Simulation summary

## Cd3Sn3Se4Te2 [C2/m]
DFT-r2SCAN results
volume: 26.8 Å³/atom

## tetragonal AlZn2Cu5 [I4/mmm]
DFT-r2SCAN results
formation energy: -0.15 eV/atom

## CdP2 [R3m]
optPBE-vdW results
volume: 23.5 Å³/atom
observed: CdP2 (Pna21): volume = 23.07 Å³/atom (diffraction)

## tetragonal GaPd6Mg [P4/mmm]
DFT-PBEsol results
bulk modulus: 168 GPa

## scheelite-type YVO4 [I41/a], -2.4% biaxial strain in the (100) plane
DFT-HSE06 results
volume: 11.5 Å³/atom
observed: unstrained YVO4 (I41/amd): volume = 13.28 Å³/atom (diffraction)

## hexagonal IrCu3Nb2 [P6_3/mmc]
DFT-PBEsol results
formation energy: -0.08 eV/atom

## C10H6F6N2O2 [P-1]
revM11 results
calculated band gap: 9.30 eV

## cubic CoLiNa2H6 [Fm-3m]
PBEsol+DMFT results
largest lasting moment of a d shell in the paramagnet: 0.000 μB
largest instantaneous moment of a d shell: 1.175 μB

## D019 SnMn3
r2SCAN+rVV10 results
density of states within about 0.2 eV of the Fermi level: 0.771 states/eV per atom
spin polarisation near the Fermi level: -51.58 %
largest spin moment on one atom: 3.794 μB
observed: ordered moment = 2.54 μB (single crystal, for Mn, single-crystal neutron diffraction at 300 K)

## Heusler Ru2MnSb
OFR2 results
density of states within about 0.2 eV of the Fermi level: 0.648 states/eV per atom
mean Fermi velocity: 2.865 10⁵ m/s
spin polarisation near the Fermi level: 93.78 %
largest spin moment on one atom: 3.547 μB
observed: ordered moment = 4.4 μB (for Mn, neutron diffraction)

## tetragonal MoGd2O2 [I4/mmm], +2% [001] uniaxial strain, lateral dimensions fixed
DFT-HSE06 results
magnetic moment: 3.61 μB/atom

## C22H24Se4 [P-1]
r2SCAN+rVV10 results
formation energy: -0.02 eV/atom

## monoclinic SnRhTe [P2_1/c], at p = 1.5 GPa
DFT-r2SCAN results
calculated band gap: 0.24 eV

## monoclinic Zr2S3 [C2/m], -2.25% strain applied along the [100] axis
DFT-PBEsol results
reflectance at 589 nm: 30.41 %
refractive index at 589 nm: 1.875
extinction coefficient at 589 nm: 1.585
refractive index at 193 nm: 2.256
extinction coefficient at 193 nm: 2.010

## Mn2SbBi [R-3m]
PET-OMat-S (machine-learned potential) results
lowest optical phonon at the zone centre (negative if imaginary): 81.85 cm⁻¹

## triclinic Al2Ag2STe3 [P1]
DFT-HSE06 results
volume: 28.2 Å³/atom